AlB2-type VB2 (P6/mmm), -1.6% biaxial strain in the (0001) plane / LAK / DOS within ~0.2 eV of EF: 0.395 states/eV per atom / ⟨vF⟩: 5.034 10⁵ m/s / strain energy: 10.71 meV per atom / mean in-plane stress σ∥ (positive = tensile): -13.09 GPa
Ni3Co3Pd (R3m, No. 160) / PBEsol / DOS within ~0.2 eV of EF: 1.139 states/eV per atom / spin polarisation near the Fermi level: -70.45 % / maximum site-projected spin moment: 1.798 Bohr magnetons
Bi2Ba (Fd-3m, No. 227) / r2SCAN+SOC / DOS within ~0.2 eV of EF: 0.622 states/eV per atom
LaEuAg2Cu2Ge4 (C222), on the lattice of SrEuAg2Cu2Ge4 / PBEsol / DOS within ~0.2 eV of EF: 0.767 states/eV per atom / spin polarisation near the Fermi level: 62.02 % / maximum site-projected spin moment: 6.732 Bohr magnetons
PdVTa (P4mm, No. 99), at 1.5 GPa / SG4 / DOS within ~0.2 eV of EF: 0.908 states/eV per atom
ReKBr6 (R-3, No. 148) / PBEsol+SOC / DOS within ~0.2 eV of EF: 0.568 states/eV per atom / maximum site-projected spin moment: 1.404 Bohr magnetons / largest magnitude of the atomic orbital moment μL: 0.181 Bohr magnetons
HfTe2 (P63mc) / r2SCAN+D3(BJ) / DOS within ~0.2 eV of EF: 0.190 states/eV per atom
Ti2PtCuAl2 (P-6m2), -1.6% uniaxial strain along [1-100] / optB86b-vdW / DOS within ~0.2 eV of EF: 0.904 states/eV per atom
Lu3PBi2 (P-3m1, No. 164) / vdW-DF / DOS within ~0.2 eV of EF: 0.214 states/eV per atom
SnAg2BaSe4 (I-42m, No. 121) / LDA / DOS within ~0.2 eV of EF: 0.032 states/eV per atom
Mn6CN2 (P-31m, No. 162) / HSE06 / DOS within ~0.2 eV of EF: 0.220 states/eV per atom / spin polarisation near the Fermi level: 87.81 % / maximum site-projected spin moment: 4.058 Bohr magnetons
Ru2NbV3 (P4/mmm, No. 123), on the lattice of V3NbFe2 / LDA / DOS within ~0.2 eV of EF: 0.965 states/eV per atom
TiAuAl (P63/mmc), +1.5% biaxial strain in the (10-10) plane, other dimensions held / PBEsol / DOS within ~0.2 eV of EF: 0.946 states/eV per atom / strain energy: 7.112 meV per atom / mean in-plane stress σ∥ (positive = tensile): 4.454 GPa
CuLaO3 (R-3c, No. 167), +0.5% biaxial strain in the (0001) plane / PBEsol / DOS within ~0.2 eV of EF: 0.266 states/eV per atom / strain energy: 0.347 meV per atom / mean in-plane stress σ∥ (positive = tensile): 1.321 GPa
In3Ni2Ti3 (P-62m, No. 189) / r2SCAN / DOS within ~0.2 eV of EF: 0.673 states/eV per atom / spin polarisation near the Fermi level: 26.89 % / maximum site-projected spin moment: 0.333 Bohr magnetons
Cr3Pb2As2O2 (I-4m2, No. 119) / TM (remark: doubtful) / DOS within ~0.2 eV of EF: 0.603 states/eV per atom / spin polarisation near the Fermi level: 58.21 % / maximum site-projected spin moment: 3.140 Bohr magnetons
ZnTi2N (P6_3/mmc, No. 194), +2% biaxial strain in the (0001) plane, other dimensions held / BEEF-vdW / DOS within ~0.2 eV of EF: 0.517 states/eV per atom / strain energy: 10.72 meV per atom / mean in-plane stress σ∥ (positive = tensile): 6.479 GPa
AgAuTi (I4mm, No. 107) / PBEsol / DOS within ~0.2 eV of EF: 0.599 states/eV per atom / ⟨vF⟩: 2.179 10⁵ m/s / spin polarisation near the Fermi level: 30.10 % / maximum site-projected spin moment: 0.315 Bohr magnetons
Hg2ZrSb (I-4m2, No. 119), -2.4% biaxial strain in the (001) plane / PBEsol / DOS within ~0.2 eV of EF: 0.435 states/eV per atom / ⟨vF⟩: 4.912 10⁵ m/s / strain energy: 14.11 meV per atom / mean in-plane stress σ∥ (positive = tensile): -4.654 GPa
HFeOSe (Pm), -2% biaxial strain in the (010) plane / PBEsol / DOS within ~0.2 eV of EF: 0.475 states/eV per atom / maximum site-projected spin moment: 2.792 Bohr magnetons / strain energy: 2.792 meV per atom / mean in-plane stress σ∥ (positive = tensile): -1.681 GPa
Ir4RuRe (P2/m, No. 10) / PBEsol / DOS within ~0.2 eV of EF: 0.769 states/eV per atom
PbSnCa2AsP (P4mm, No. 99), +2% biaxial strain in the (001) plane / SCAN+rVV10 / DOS within ~0.2 eV of EF: 0.246 states/eV per atom
TiHf3C3N (Amm2, No. 38) / PBEsol / DOS within ~0.2 eV of EF: 0.195 states/eV per atom
VTi3N4 (Cmmm, No. 65), -2.25% biaxial strain in the (001) plane, other dimensions held / rMS-RPBEl / DOS within ~0.2 eV of EF: 0.447 states/eV per atom / strain energy: 22.70 meV per atom / mean in-plane stress σ∥ (positive = tensile): -17.01 GPa
Ir6CrHf (P4/mmm, No. 123) / WC / DOS within ~0.2 eV of EF: 0.624 states/eV per atom / spin polarisation near the Fermi level: 25.80 % / maximum site-projected spin moment: 0.966 Bohr magnetons
CrHf8 (I4/mmm, No. 139), on the lattice of Nb8Cr / vdW-DF-C09 / DOS within ~0.2 eV of EF: 1.343 states/eV per atom
γ′-trinickel aluminide (Pm-3m, No. 221), +0.8% uniaxial strain along [111] / r2SCAN / DOS within ~0.2 eV of EF: 0.584 states/eV per atom / ⟨vF⟩: 3.129 10⁵ m/s / spin polarisation near the Fermi level: -64.66 % / maximum site-projected spin moment: 0.327 Bohr magnetons [measured: unstrained Ni3Al (cubic Cu3Au type (L1_2), Pm-3m): ordered moment 0.075 μB (for Ni, magnetisation)]
Sc2Pb (P4/nmm) / PBEsol / DOS within ~0.2 eV of EF: 0.758 states/eV per atom
TaZrSc2N4 (P2/m, No. 10) / LDA / DOS within ~0.2 eV of EF: 0.284 states/eV per atom
NiAs-type niobium monosulfide / r2SCAN / DOS within ~0.2 eV of EF: 0.660 states/eV per atom / ⟨vF⟩: 5.534 10⁵ m/s / VRH shear modulus G: 105.3 GPa / aggregate Young's modulus Y (VRH): 266.1 GPa / elastic constant C11: 264.2 GPa / elastic constant C12: 132.8 GPa
GaPt5As (P4/mmm, No. 123) / OFR2 / DOS within ~0.2 eV of EF: 0.158 states/eV per atom
Zn2NiSc3 (P-3m1, No. 164) / MS-B86bl / DOS within ~0.2 eV of EF: 0.668 states/eV per atom